Simulation summary

Calculations on LaRhTe in P63mc with r2SCAN yield a density of 8.33 g/cm³, an energy above the convex hull of competing phases of 12 meV atom⁻¹, an E_coh of 5.16 eV/atom and a D(EF) of 0.187 per eV per atom.

Calculations on Ca2InGa3P4 in P3m1 with LDA yield a density of 4.23 g/cm³ and a D(EF) of 0.01 per eV per atom.

Calculations on Li2TlSbF6 in R3 with HSE06 yield a computed E_gap of 5.0 eV.

Calculations on Sr(HF2)F in P4/nmm with PBE yield a ΔEf of -3.0 eV/atom.

Calculations on InAlBr4 in I41/a with HSE06 yield a computed smallest direct band-gap energy Eg,dir of 4.20 eV.

Calculations on ThTi2Si2C in Pmmn with r2SCAN (remark: the magnetic order is undecided) yield a maximum magnetic moment on an individual atom of 0.62 μB, a μ0M of 0.00 T, an absolute value of the spin polarization at EF of 0.0 % and a ferromagnetic stabilization energy relative to the lowest competing magnetic order of -2 meV per magnetic atom.

Calculations on PbOs2O6 in R32 with r2SCAN linear response, Monte Carlo yield a Néel point calculated by the linear-response method of 782 K.

Calculations on La3Au4Si4 in Immm with r2SCAN yield a volume of 22 Å3/atom.

With PBE, we obtain for Cs2KCoCl6 in Fm-3m a volume of 30 Å3/atom.

Calculations on barium bromoiodide in Pnma with HSE06 yield a computed smallest direct band-gap energy Eg,dir of 4.50 eV and a density of 5.02 g/cm³. In experiments on it, the optical gap is 5.35 eV (exciton peak in VUV luminescence excitation spectrum). In experiments on BaIBr (Pnma), the density is 5.2 g/cm³ (single crystal, Eu-doped).

With r2SCAN, we obtain for Ir3PdP in I4/mmm a ΔEf of -0.2 eV/atom.

With TASK, we obtain for Cd5(BO3)3F in Cm a computed offset of the lowest direct gap above the band gap from the TASK meta-GGA of 0.09 eV.

With r2SCAN+rVV10, we obtain for Rb2PtSe2 in Immm a net magnetic moment μ of 0.0 μ_B/atom.

Calculations on CuCo2O4 in I41/amd with r2SCANh yield a maximum magnetic moment on an individual atom of 0.69 μB, a μ0M of 0.00 T and a ferromagnetic stabilization energy relative to the lowest competing magnetic order of -12 meV per magnetic atom.

Calculations on cubic thallium iodide with r2SCAN yield a high-frequency dielectric constant of 6.46. As measured, TlI (Cmcm) has an electronic permittivity of 7.7 (square of refractive index, labelled sodium D line).

Calculations on Lu2Zr4SnSb2 in I4/mmm with r2SCAN yield a density of 8.34 g/cm³, an energy above the convex hull of competing phases of 17 meV atom⁻¹, an E_coh of 5.15 eV/atom and a D(EF) of 0.98 per eV per atom.